Crystal	Symmetry	Case	Functional	Remark	Result	measured
Sc2GaP	Cmcm, #63	-	r2SCAN	-	formation enthalpy -1.20 eV per atom	-
LuRu2P2	I4/mmm, #139	-	HSE06	-	mean atomic volume 15.0 Å^3/atom	-
Cs2H2SeS	Pm, #6	-	r2SCAN	-	average electronic part of the relative permittivity 2.765; long-wavelength index of refraction (isotropic average) 1.663	-
GeSn4C	Cm, #8	at 4.5 GPa	HSE06	without LO-TO splitting	maximum zone-center phonon frequency (no LO-TO splitting) 655 cm-1	-
Nb2Co3Al	Cmmm, #65	-	OFR2	-	N(E) within ~0.2 eV of EF 0.994 states/eV per atom	-
Ca2Pt3Si	R-3m	-	PBEsol	-	theoretical energy band gap 0.00 eV	-
lithium hydride	R3m, #160	-4.5% (0001) biaxial strain, out-of-plane dimension fixed	rev-vdW-DF2	-	ΔE vs. the undeformed cell 12.61 meV/atom; ⟨σ∥⟩ (tension positive) -5.902 GPa	-
Ge2ZnS2Te	P3m1, #156	-	r2SCAN	doubtful: it relaxed to a cell whose proportions differ from the given one's by over 8%	elastic stiffness constant C13 10.67 GPa; elastic stiffness constant C33 8.32 GPa; elastic stiffness constant C44 3.92 GPa; νH 0.292; longitudinal sound speed in the polycrystalline material 2.791 km s⁻¹; transverse acoustic velocity vT in polycrystalline form 1.512 km s⁻¹	-
ScIn2GaN4	C2/m	-	r2SCAN	-	theoretical density 7.196 g cm⁻³; avg. NN distance rNN 2.214 Å; unit-cell parameter a 10.58 Å; b-axis length 3.197 Å; lattice constant c 5.544 Å; β (conventional cell) 99.73 degrees	-
ordered KNa0.5Li0.5S0.5Se0.5	Pmm2, #25	(100) biaxial strain, ε = -1%	v2-sregTM	-	theoretical smallest valence-to-conduction band gap at the same k-point 2.731 eV	-
kesterite-type copper manganese tin sulfide	-	lattice fixed to that of Cu2MgSnS4	r2SCAN	-	magnetic moment 0.62 μB/atom	unstrained Cu2MnSnS4 (I-42m): saturation moment per atom = 0.5875 μB (in a saturating field, 1.4 K, vibrating-sample magnetometry)
ScZrIn6	P4/mmm	-	optB88-vdW	-	N(E) within ~0.2 eV of EF 0.402 states/eV per atom	-